DFT results

trigonal Pb3La3TlGa2 [P3, No. 143] / r2SCAN meta-GGA (remark: doubtful: it includes the strain energy of another functional's geometry) / formation energy -0.6 eV per atom
cubic YIn3 [Pm-3m, No. 221], at 10 GPa / PET-OMAD-S (machine-learned potential) (remark: without LO-TO splitting) / highest zone-center phonon frequency 203 cm⁻¹
orthorhombic Pb2SeTe [Imma, No. 74] / DFT (PBEsol) / volume 31 Å³ per atom
niningerite (MgS) / PBEsol+D3(BJ)-ATM / volume 17 Å³ per atom [experiment: volume 17.61 Å³/atom (diffraction)]
Pd2Au3Cu2Si3 [P2/m], +1.6% uniaxial strain along [010] / DFT (PBEsol) / lattice constant a 5.752 Å / lattice constant b 2.882 Å / lattice constant c 9.468 Å / density 11.10 g/cm³ / mean distance to the nearest neighbour 2.454 Å / shortest distance from Cu to its first shell of neighbours 2.360 Å
orthorhombic SrI2 [Pnma, No. 62], ε_[100] = +1.5%, uniaxial / DFT (PBE) / longest distance from Sr to its first shell of neighbours 3.559 Å / mean transverse strain -0.392 %
tetragonal HfZrO4 [I-4m2, No. 119], shear strain of +4.5% between the [110] and [001] directions / r2SCAN meta-GGA / lowest optical phonon at the zone centre (negative if imaginary) 131.1 cm⁻¹ / mean electronic relative permittivity 4.002 / long-wavelength refractive index (mean over directions) 2.001
Sc2InGaN4 [P4/mmm] / DFT (PBEsol) / density 6.104 g/cm³ / mean distance to the nearest neighbour 2.148 Å / lattice constant a 3.167 Å / lattice constant c 8.966 Å / mean distance from the Ga site to its 6 nearest neighbours 2.194 Å
α-quartz GeO2 [P3221] / r2SCAN meta-GGA / shear modulus (Hill average) 27.15 GPa / Young's modulus (Hill average) 66.81 GPa / elastic constant C11 62.08 GPa / elastic constant C12 23.85 GPa / elastic constant C13 25.24 GPa [experiment: C11 68.1 GPa (single crystal, Brillouin scattering), C12 22 GPa (single crystal, Brillouin scattering), C13 32 GPa (single crystal, Brillouin scattering); GeO2 (amorphous): shear modulus 18 GPa, Young's modulus 43 GPa]
trigonal PtReS3Se [P3m1, No. 156] / PBE+D3(BJ) / formation energy -0.1 eV per atom
Li8Te3O [Pm-3m] / RPBE / calculated band gap 1.7 eV
cubic Ag8SeS3 [Pm-3m, No. 221] / PET-OMat-S (machine-learned potential) / volume 21 Å³ per atom
hexagonal HfAl [P-6m2, No. 187] / DFT (PBEsol) / formation energy -0.2 eV per atom [experiment: HfAl (Cmcm): formation enthalpy -79.79 kJ/mol, or -0.4135 eV/atom (direct synthesis calorimetry)]
trigonal YAl3B2N6 [P3m1, No. 156], in the InAl3B2N6 lattice / DFT (PBE) / calculated band gap 2.4 eV
rhombohedral Ti3Mo3Co7 [R3m, No. 160] / r2SCAN meta-GGA / lattice constant a 4.702 Å / lattice constant c 25.40 Å / density 8.644 g/cm³ / mean distance to the nearest neighbour 2.463 Å
orthorhombic CrVIrC2 [Pnnm, No. 58] / DFT (PBE) / formation energy 0.2 eV per atom
CuWO3 [Pm-3m] / DFT-LDA / density of states within about 0.2 eV of the Fermi level 0.230 states/eV per atom
cubic perovskite CsCdF3 [Pm-3m], +3.6% uniaxial strain along [001] / PBE+D3 / volume 19 Å³ per atom
trigonal La5YO9 [P3m1, No. 156], biaxially strained by +2.4% in the (0001) plane / PBE0@PBE / calculated smallest direct gap 6.488 eV
2H-CuInO2 [P6_3/mmc, No. 194], at 8 GPa / HSE06 hybrid DFT / calculated smallest direct gap 2.765 eV
tetragonal Ge2SnTiO6 [P4/mmm, No. 123] / DFT (PBE) / shear modulus (Hill average) 74.86 GPa / Young's modulus (Hill average) 195.5 GPa / elastic constant C11 268.6 GPa / elastic constant C12 136.4 GPa / elastic constant C13 104.0 GPa
HfMoZrTiO8 [P2] / r2SCAN meta-GGA (remark: doubtful: it includes the strain energy of another functional's geometry) / formation energy -3.2 eV per atom
GdYBr6, sheet, -0.5% biaxial strain in its plane / DFT (PBE) / mean distance to the nearest neighbour 2.817 Å / height between the outermost atoms 3.250 Å / shortest distance from Br to its first shell of neighbours 2.813 Å / longest distance from Br to its first shell of neighbours 2.845 Å
tetragonal TiZn2Ge [P4/mmm, No. 123] / DFT (PBEsol) / density 7.214 g/cm³ / mean distance to the nearest neighbour 2.682 Å / lattice constant a 3.793 Å / lattice constant c 4.020 Å / mean distance from the Ti site to its 12 nearest neighbours 2.736 Å